1. VPd2Cu (Pmmm): r²SCAN elastic shear modulus 76 GPa, elastic modulus 199 GPa
2. AlLiSe4Ti (I-4, tetragonal): HSEsol calculated E_gap 2.3 eV
3. Sr3AuPO2 (P3m1): r²SCAN (remark: the magnetic order is undecided) magnetic moment 0.0 μB per atom
4. LaVO3 (lanthanum vanadite) (Pnma, orthorhombic): r2SCAN+U B0 177 GPa
5. Ni8Sn (I4/mmm, tetragonal), (411) slab: PBEsol E_surf 2.1 J/m2
6. Al4Pd2Sc (R-3m, rhombohedral): PBEsol D_calc 5.33 g/cc, E_compound − E_competing phases 47 meV atom⁻¹, DOS(EF) 0.24 per eV per atom
7. chalcopyrite zinc tin nitride (I-42d, tetragonal): r2SCAN+rVV10 V/N 13 A^3/atom
8. Al5Au2Mg3 (C2/c, monoclinic): r²SCAN D_calc 5.38 g/cc, E_compound − E_competing phases 7 meV atom⁻¹, cohesive energy 3.31 eV per atom, DOS(EF) 0.02 per eV per atom
9. AlO4Y2 (I4/mmm, tetragonal): r²SCAN D_calc 5.64 g/cc, E_compound − E_competing phases 260 meV atom⁻¹, cohesive energy 6.64 eV per atom, DOS(EF) 0.22 per eV per atom
10. CuO (cupric oxide) (C2/c, monoclinic): HSE06 maximum local magnetic moment 0.72 μ_B, μ0M 0.00 T, energetic preference for ferromagnetism over the lowest-lying alternative ordering -43 meV per magnetic atom [observed: CuO (monoclinic, C2/c): ordered moment = 0.6 μB (for Cu)]
11. GeScTa6 (Cmcm, orthorhombic), compare: mixture: BEEF-vdW against the same mixture relaxed again formation energy from competing phases (BEEF-vdW) 31 meV atom⁻¹
12. AgI (F-43m): a fit to the RPA's screening (on r2SCAN's bands) inverse screening length 1.18 Å⁻¹
13. B3Li2NO4 (Cmc21, orthorhombic): r²SCAN D_calc 3.08 g/cc, cohesive energy 6.03 eV per atom
14. ScIr5PtSnB (Imm2): r²SCAN formation enthalpy -0.5 eV per atom
15. AuMn (P4/mmm, tetragonal): r2SCAN with spin-orbit coupling, self-consistent self-consistent r2SCAN magnetocrystalline anisotropy constant K -19.85 MJ/m³, E_MCA per magnetic atom (self-consistent r2SCAN+SOC) -4.075 meV
16. Ca5Nb3O12 (P21/c, monoclinic), (10-2) slab: r²SCAN E_surf 1.1 J/m2
17. BaCdSb2 (P42/mmc, tetragonal): r²SCAN V/N 35 A^3/atom
18. Hf2O6Sn (P21/c, monoclinic): r2SCAN+rVV10 formation enthalpy -3.2 eV per atom
19. AlScSe3 (Cmc21, orthorhombic): r2SCAN+rVV10 V/N 25 A^3/atom
20. InLa2Ni2 (Pbam, orthorhombic): r²SCAN elastic shear modulus 26 GPa, elastic modulus 69 GPa
21. Nb2S4V (Pmma, orthorhombic): r2SCAN+rVV10 V/N 17 A^3/atom
22. S6Sn (P-1, triclinic): r2SCAN+rVV10 B0 15 GPa
23. Ni2O5Zn2 (P63/mmc, hexagonal): r2SCAN+U D_calc 6.31 g/cc, E_compound − E_competing phases 167 meV atom⁻¹
24. ZnGa2Se4 (zinc gallium selenide) (P21/m, monoclinic): HSE06 calculated E_gap 1.8 eV [observed: ZnGa2Se4 (defective stannite, I-42m): band gap = 2.44 eV (single crystal, 0 K, temperature-dependent optical absorption)]